DFT results

1. delta-WN (P-6m2), -0.75% uniaxial strain along [11-20]: PBEsol cell volume per atom 10.0 Å3/atom; vs experiment: unstrained WN (P-6m2): volume 10.23 Å³/atom (diffraction)
2. Ag5NiSn2 (Pmm2): vdW-DF cell volume per atom 19.8 Å3/atom
3. PdCd3 (Pm-3m): LAK cell volume per atom 20.4 Å3/atom
4. HfSSe (P63mc), at 1 GPa: rev-vdW-DF2 cell volume per atom 22.6 Å3/atom
5. Na2NiCl4 (I41/amd), (001) plane strained biaxially by +3%: PET-OMat-S (machine-learned potential) cell volume per atom 24.2 Å3/atom
6. Pb2ZrNbO6 (P4/mmm), at 5 GPa: PET-MAD-S 1.6 (machine-learned potential) cell volume per atom 13.4 Å3/atom
7. Na2CuCl3 (P-3m1): WC cell volume per atom 19.8 Å3/atom
8. AuZn3 (Pm-3m): r2SCAN cell volume per atom 14.9 Å3/atom; vs experiment: AuZn3 (Pm-3n): volume 15.43 Å³/atom (diffraction)
9. KHgSb (P63/mmc): PBE cell volume per atom 36.4 Å3/atom
10. CsAgO (I4/mmm), +1% biaxial strain in the (001) plane: PBE cell volume per atom 28.8 Å3/atom; vs experiment: unstrained CsAgO (I4/mmm): volume 26.96 Å³/atom (diffraction)
11. MoReS2Se2 (P-6m2): PBE+D3(BJ) cell volume per atom 17.9 Å3/atom
12. InGaSeTe (R3m): PBE+D4 cell volume per atom 29.4 Å3/atom
13. CuInSe2 (R3m): PBEsol cell volume per atom 24.0 Å3/atom; vs experiment: CuInSe2 (I-42d): volume 24.30 Å³/atom (293 K, diffraction)
14. ZrNb2RuSi4 (Pm): PBEsol cell volume per atom 15.1 Å3/atom
15. Cd4Zn4STe7 (Cm), +1% biaxial strain in the (100) plane: Stillinger-Weber (force field) cell volume per atom 30.1 Å3/atom
16. Al2AsSb (R3m): PET-OMAD-S (machine-learned potential) cell volume per atom 25.9 Å3/atom